Calculated properties

PET-OMat (a learned potential that was trained on PBE), at its own relaxed structure and not DFT's run on cubic Laves phase GdRh2 finished: heat of formation = -0.70 eV/atom; vs expt.: formation enthalpy = -196 kJ/mol (give or take 0.017, by direct synthesis calorimetry)
AM05 run on iseite (Mn2Mo3O8) finished: spin moment of manganese = 3.86 Bohr magnetons, spin moment of molybdenum = 0.01 Bohr magnetons; vs expt.: ordered moment = 4.2 μB (for Mn, with the two Mn sites' moments constrained to be equal, at 2 K, by neutron diffraction, on a powder)
PBEsol run on Sr5Nb4O15 (P-3c1, trigonal) finished: a = 5.643 angstrom, unit-cell parameter c = 22.817 angstrom; vs expt.: a = 5.666, c = 22.968 Å (293 K, diffraction)
r2SCAN run on T′-phase Nd2CuO4 (remark: the highest polar mode's) finished: long-wavelength transverse optical (TO) phonon frequency = 511 cm-1
PBE+D3 run on α-CaSiN2 finished: heat of formation = -1.36 eV/atom
BLYP run on ZnTe (F-43m, cubic) finished: longitudinal acoustic velocity (vL) = 3.54 km s⁻¹, transverse speed of sound = 2.03 km s⁻¹, Debye temperature = 211 K; vs expt.: longitudinal speed of sound = 3.8 km/s (298 K), Debye temperature = 225 K (from low-temperature elastic constants, on a single crystal)
PBE+D3 run on fluorite EuF2 (remark: the same as without the splitting, since it is a metal in PBE+D3) finished: highest zone-center phonon frequency with LO-TO splitting = 276 cm-1; vs expt.: zone-centre LO phonon = 347 cm⁻¹ (fluorite, 298 K)
HSEsol run on A15 Nb3Au finished: net magnetic moment μ = 0.32 Bohr magnetons per atom
vdW-DF-cx run on orthoferrite SmFeO3 (remark: in its own antiferromagnetic order; 4f moments left out) finished: net magnetic moment μ = 0.00 Bohr magnetons per atom; vs expt.: saturation moment per atom = 0.0082 μB (orthoferrite, in a saturating field, weak ferromagnetic moment of canted antiferromagnet)
LDA run on 1T-VSe2 (P-3m1) finished: net magnetic moment μ = 0.00 Bohr magnetons per atom
RPBE run on rocksalt DyAs finished: heat of formation = -1.48 eV/atom; vs expt.: formation enthalpy = -78.1 kcal/mol, or -1.69 eV/atom (NaCl structure)
revPBE run on Ti4O7 (P-1) (remark: in its own antiferromagnetic order) finished: net magnetic moment μ = 0.00 Bohr magnetons per atom
revPBE+D3 run on CeIn3 (Pm-3m, cubic) finished: spin moment of cerium = 0.72 Bohr magnetons; vs expt.: ordered moment = 0.65 μB (AuCu3 type, for Ce)
r2SCANh run on Pt2B (P63/mmc, hexagonal) finished: a = 2.918 angstrom, unit-cell parameter c = 10.319 angstrom
RPBE run on K2SO4 (Pnma, orthorhombic) (remark: the highest of several in any direction) finished: LO phonon frequency at Γ = 1116 cm-1
HSE06+D3 run on Cs2AgF4 (Cmce, orthorhombic) finished: net magnetic moment μ = 0.14 Bohr magnetons per atom; vs expt.: saturation moment per atom = 0.1286 μB (saturation magnetization)
HSE06+D3 run on inverse spinel CuFe2O4 (Imma, orthorhombic) (remark: D3 may have made this false) finished: spin moment of copper = 0.72 Bohr magnetons, spin moment of iron = 3.98 Bohr magnetons
revPBE run on GdRh (Pm-3m) finished: spin moment of gadolinium = 6.97 Bohr magnetons, spin moment of rhodium = 0.09 Bohr magnetons
LDA run on Pd(IO3)2 (Pbca, orthorhombic) finished: heat of formation = -0.56 eV/atom
r2SCANh run on tetragonal CsPb2Br5 (I4/mcm, tetragonal), cell and ions relaxed in r2SCAN+rVV10 finished: calculated electronic band gap = 3.98 eV; vs expt.: optical gap = 3.4 eV (tetragonal layered, single crystal, UV-vis absorption)
B3LYP run on manganocolumbite (MnNb2O6) finished: calculated electronic band gap = 4.02 eV
PBEsol run on colquiriite LiCaAlF6 finished: average volume per atom = 11.6 A^3/atom; vs expt.: volume = 11.63 Å³/atom (diffraction)
HSEsol run on BiSeI (Pnma, orthorhombic) finished: calculated electronic band gap = 2.13 eV; vs expt.: band gap = 1.32 eV (SbSI type)
PBEsol run on Bi2ZnB2O7 (Pba2, orthorhombic) finished: heat of formation = -1.85 eV/atom